Calculated properties

Crystal; Symmetry; System; Theory; Remark; Result; measured
ReTe₂ (rhenium ditelluride); -; 2D sheet; DFT (PBE); without LO-TO splitting; top zone-centre optical mode 220 cm-1; -
Pb₂ZrRuO₆; Fm3̄m; -; DFT (PBEsol); -; calculated energy gap 0.0 eV; -
KScHf₂O₆; Amm2; -; SevenNet-l3i5 (machine-learned potential); -; cell volume per atom 14 Å^3/atom; -
Sr2PbTi3O9; P4/mmm; -; DFT (PBE); doubtful; harmonic average of the effective mass of holes over crystal directions 1.492 m0; -
ordered Ge₀.₇₅Si₀.₂₅O₂; R3̄; +2.4% (0001) biaxial strain; MACE-MPA-0 (machine-learned potential); -; cell volume per atom 9 Å^3/atom; -
Ba₂SnTiO₆; P4mm; -; DFT (PBE); -; ε(0) 30; -
LaBi₂O₄Cl; P4/mmm; -; DFT (PBEsol); -; calculated minimum direct band gap 1.518 eV; LaBi2O4Cl (P21/c): band gap 2.79 eV (powder, optical absorption edge)
ordered Ge₀.₃₇₅Si₀.₆₂₅; Amm2; -2.4% strain along the [010] axis, no transverse cell relaxation; Tersoff (force field); -; "energy relative to the unstrained structure 6.572 meV/atom; uniaxial stress (tension positive) -4.232 GPa"; -